Computed values

| crystal | space group | system | functional | remark | result | measured |
|---|---|---|---|---|---|---|
| In3PAs2 | C222 | - | DFT-r2SCAN | - | ΔE vs. I-4m2 order -0.414 meV/atom | - |
| rhombohedral ordered Sn3Sb0.5As1.5 | #166 | - | r²SCAN+D3(BJ) | - | V/N 31.3 Å³ per atom | - |
| monoclinic SnGeSi10 | #8 | - | DFT-PBE | - | electron band mass 0.27 m0 | - |
| monoclinic YIn2Al2N5 | #8 | under uniaxial strain of +2% in the [010] direction, other dimensions fixed | DFT-PBE | - | electron band mass 0.22 m0 | - |
| tetragonal Ba2SnTiO6 | #99 | initial space group P4mm | rSCAN | - | calculated minimum direct band gap 3.420 eV | - |
| PdSe | F-43m | - | PET-OMAD-S (machine-learned potential) | - | V/N 21.9 Å³ per atom | PdSe (P42/mbc): volume = 19.50 Å³/atom (153 K, diffraction) |
| monoclinic ordered Hf0.5Ti0.5O2 | #12 | - | DFT-PBEsol | - | V/N 13.1 Å³ per atom | - |
| monoclinic Au3CuSn4 | #10 | uniaxial strain ∥ [001]: +3% | DFT-r2SCAN | - | V/N 22.0 Å³ per atom | - |
| InGaAlN3 | P3m1 | - | PET-OMat-S (machine-learned potential) | - | modulus of rigidity (Hill average) 82.27 GPa; Young's modulus E in the Hill approximation 208.8 GPa; single-crystal elastic constant C11 264.3 GPa; single-crystal elastic constant C12 93.11 GPa; single-crystal elastic constant C13 82.64 GPa; single-crystal elastic constant C33 314.2 GPa | - |
| monoclinic MoPt5 | #8 | ε_biax = +3% in the (001) plane | DFT-PBE | - | mean density of states in a window of roughly ±0.2 eV centred on E_F 0.926 states/eV per atom | - |
| SiGa | P63/mmc | - | PET-OMAD-S (machine-learned potential) | - | V/N 17.8 Å³ per atom | - |
| hexagonal graphite (carbon) | - | ε_biax = +1% in the (0001) plane | DFT (LDA) | without LO-TO splitting | ω_max(Γ) 1551 cm⁻¹ | unstrained C (graphite, P63/mmc): highest zone-centre phonon = 1588 cm⁻¹ (E1u infrared-active mode, infrared spectroscopy) |
| cubic Pb2CaMoO6 | #225 | - | DFT-PBEsol | - | ΔE_f -1.89 eV atom⁻¹ | - |
| TiO2 | Fm-3m | on the lattice of ZrO2 | PBE+U | - | harmonic mean of the directional hole effective masses 0.604 m0 | unstrained TiO2 (anatase, I41/amd): hole mass = 0.8 m_e |
| T2-MgAl2C2 | - | ε_biax = +2.4% in the (0001) plane | MACE-MPA-0+D3(BJ) (machine-learned potential) | - | V/N 11.7 Å³ per atom | unstrained MgAl2C2 (P-3m1): volume = 11.49 Å³/atom (298 K, diffraction) |
| orthorhombic ZrTaGe2 | #25 | under 10 GPa pressure | DFT-PBE | - | mean density of states in a window of roughly ±0.2 eV centred on E_F 0.446 states/eV per atom | - |
| MnFe3 | P-6m2 | - | WC | doubtful: it includes the strain energy of another functional's geometry | ΔE relative to Cmmm -80.17 meV/atom | - |
| CdZnCl4 | C2/m | +2.4% biaxial strain in the (100) plane, other dimensions held | HSE06@PBE | - | calculated E_g 4.79 eV | - |
| α-cristobalite silicon(IV) oxide | - | - | PBE+D3(BJ) | doubtful: it includes the strain energy of another functional's geometry | ΔE_f -2.82 eV atom⁻¹ | formation enthalpy = -909 kJ/mol (α-cristobalite, 298 K) |
| BiSbSe2Te | - | sheet, under an in-plane biaxial strain of +0.75% | DFT (LDA) | - | ionisation energy 5.81 eV | - |
| hexagonal Ta2Ni3Ga | #194 | - | DFT-PBE | - | cell parameter a 4.906 Å; cell parameter along the c axis 7.754 Å | - |
| B2 ruthenium monoaluminide | - | under 7.5 GPa pressure | DFT (LDA) | - | mean density of states in a window of roughly ±0.2 eV centred on E_F 0.718 states/eV per atom; mean Fermi speed 6.042 10⁵ m/s | - |
| Ni5Au7AgSn3 | Amm2 | - | DFT-PBEsol | - | ΔE_f 0.01 eV atom⁻¹ | - |
| CuPt-ordered In0.5Ga0.5As | - | - | DFT-PBE | - | V/N 26.7 Å³ per atom | - |
| orthorhombic SrCa3Zn2P4 | #38 | - | PBE+D3(BJ) | - | ΔE_f -0.82 eV atom⁻¹ | - |
| VNbCN | P-6m2 | - | PET-MAD-S 1.6 (machine-learned potential) | - | frequency of the lowest Γ-point optical mode (negative values denote imaginary frequencies) 192.6 cm⁻¹ | - |
| GeIn2STe3 | - | sheet | DFT (LDA) | - | work function φ 5.21 eV | - |
| monoclinic Ir2Ni6TiSi3 | #6 | - | DFT-r2SCAN | - | average Ti-site bond length (10 nearest neighbors) 2.530 Å | - |
| cubic KLaTi2O6 | #225 | - | DFT-PBE | doubtful | harmonic mean of the directional hole effective masses 1.287 m0 | - |
| hexagonal Al3V3N8 | #174 | - | PET-OMat-S (machine-learned potential) | - | bulk modulus B 163 GPa | - |
| In2TeSe | R3m | - | DFT (LDA) | - | bulk modulus B 31 GPa | - |
| tetragonal Zn7S5Se2 | #119 | shear strain of +1.12% between the [001] and [100] directions | DFT-PBEsol | - | harmonic mean of the directional hole effective masses 0.346 m0; energy relative to the unstrained structure 0.360 meV/atom; σ_shear 0.508 GPa | - |